DFT results

Compound  Symmetry  System  Functional  Result  expt.
BiGaSeTe₂  -  2D sheet, constrained to the BiSbSeTe₂ lattice  GGA-PBE  mean nearest-neighbour (NN) spacing 2.662 Å; thickness t measured between outermost atomic centres 8.684 Å; average of the 6 shortest interatomic distances from the Ga site 3.069 Å  -
Ga2AsSb  P3m1  -  WC  mean atomic volume 25.6 Å³/atom  -
CrTaS₄  P6̄m2  at p = 2 GPa  rev-vdW-DF2  electronic density of states near the Fermi level (within about 0.2 eV) 0.437 states/eV per atom  -
rock-salt lanthanum arsenide  Fm3̄m  +3% isotropic strain within the (001) plane  SevenNet-l3i5 (machine-learned potential)  lowest Γ-point phonon frequency excluding acoustic modes (imaginary reported as negative) 62.14 cm⁻¹  -
Ni2Si  Pnma  +1.5% biaxial strain in the (001) plane  GGA-PBEsol  unit cell dimension a 4.989 Å; b-axis length 3.756 Å; length of lattice vector c 6.917 Å; mass density 7.456 g/cc; mean nearest-neighbour (NN) spacing 2.299 Å; distance from silicon to the closest atom in its first coordination shell 2.273 Å  Ni2Si (orthorhombic Pnma): a = 4.992 Å (Pnma setting, diffraction, on the paper's own axes); unstrained Ni2Si (orthorhombic, Pnma): density 7.4 g/cm³ (298 K)
Zn₂PBr  P3m1  -  PBE+D3(BJ)  mean atomic volume 23.4 Å³/atom  -
AgTlSe₂  R3m  -  PET-OMat-S (machine-learned potential)  formation enthalpy -0.17 eV atom⁻¹  -
gallium antimonate  P3₁21  -  LDA  mass density 5.037 g/cc; mean nearest-neighbour (NN) spacing 1.836 Å; unit cell dimension a 4.973 Å; length of lattice vector c 11.79 Å; average of the 4 shortest interatomic distances from the Sb site 1.888 Å  GaSbO4 (tetragonal, P42/mnm): density 6.57 g/cm³ (powder, from lattice parameters, X-ray density)
SbFeO2F2  C2/c  at 6 GPa  r²SCAN  maximum atom-resolved spin moment 4.150 Bohr magnetons  -
Cu2NiAg  F-43m  -  GGA-PBE  mean atomic volume 13.2 Å³/atom  -
MgGeFe₄O₈  F4̄3m  FM ordering  WC  net magnetization 1.29 μB/atom  -
Cd₂SSe  P3m1  -  SevenNet-0 (machine-learned potential)  ΔE relative to the Pmc21 configuration 4.488 meV atom⁻¹  -
In₅GaS₆  -  2D sheet, constrained to the In₅GaSe₆ lattice  r²SCAN  mean nearest-neighbour (NN) spacing 2.515 Å; thickness t measured between outermost atomic centres 5.026 Å; average of the 3 shortest interatomic distances from the S site 2.539 Å  -
rhenium ditelluride  P3̄m1  -  LDA  formation enthalpy 0.30 eV atom⁻¹  -
alpha-quartz silica  P3₂21  under uniaxial strain of +2% in the [0001] direction, other dimensions fixed  WC  ΔE vs. the undeformed cell 1.224 meV atom⁻¹; axial stress under uniaxial loading (tensile positive) 1.787 GPa  -
NaBiO₂  R3̄m  -  LDA  mean atomic volume 14.6 Å³/atom  NaBiO2 (C2/c): volume 15.60 Å³/atom (diffraction)
arsenic trichloride  R3̄  at p = 1 GPa  r2SCAN+D3(BJ)  hole effective mass (harmonic mean over directions) 1.836 mₑ  -
TaVMoSi₆  P2  -2.4% isotropic strain within the (001) plane  GGA-PBE  longest Si bond length in the first coordination shell 3.239 Å; strain component in the direction normal to (001) 1.321 %  -
CoAg₂Cu₂  R3m  -  EAM (force field)  bulk modulus 127 GPa  -
ruthenium(III) bromide  -  2D sheet  GGA-PBE  maximum atom-resolved spin moment 0.773 Bohr magnetons  -
HfZrTaN₃  P3̄m1  -  GGA-PBEsol  electronic density of states near the Fermi level (within about 0.4 eV) 0.362 states/eV per atom  -
lithium tantalate  Pnma  -  GGA-PBE  calculated Eg (direct) 2.495 eV  LiTaO3 (R3c): smallest direct gap 4.9 eV (298 K)
Ga₂BAl₃N₆  P31m  +2% isotropic strain within the (0001) plane  GGA-PBEsol  mean atomic volume 10.1 Å³/atom  -
TiMoVN₃  Imm2  at p = 3 GPa  r²SCAN  electronic density of states near the Fermi level (within about 0.2 eV) 0.604 states/eV per atom  -
zinc-blende silicon carbide  -  -  HSE  calculated Eg (direct) 5.732 eV  smallest direct gap 6.0 eV (cubic, 300 K)
Mg2CaHgO4  R3m  at 10 GPa  vdW-DF  hole effective mass (harmonic mean over directions) 1.524 mₑ  -
TiTa₂W₃  P2/m  -1.2% isotropic strain within the (100) plane  LAK  electronic density of states near the Fermi level (within about 0.2 eV) 0.832 states/eV per atom  -
CuGaAl  Fmmm  -  GGA-PBEsol  longest Ga bond length in the first coordination shell 3.231 Å  -
PbCd₂SeTe₂  Imm2  at p = 4 GPa  r²SCAN  mean atomic volume 33.7 Å³/atom  -
Cs2Mg2SbBi  P4mm  -  HSE06@PBE  calculated bandgap 1.24 eV  -
SnSi3O8  C2/m  +1% biaxial strain in the (100) plane, other dimensions held  GGA-PBE  electron effective mass m* 0.33 mₑ  -
WReSe4  Pm  -  optB88-vdW  mean atomic volume 21.9 Å³/atom  -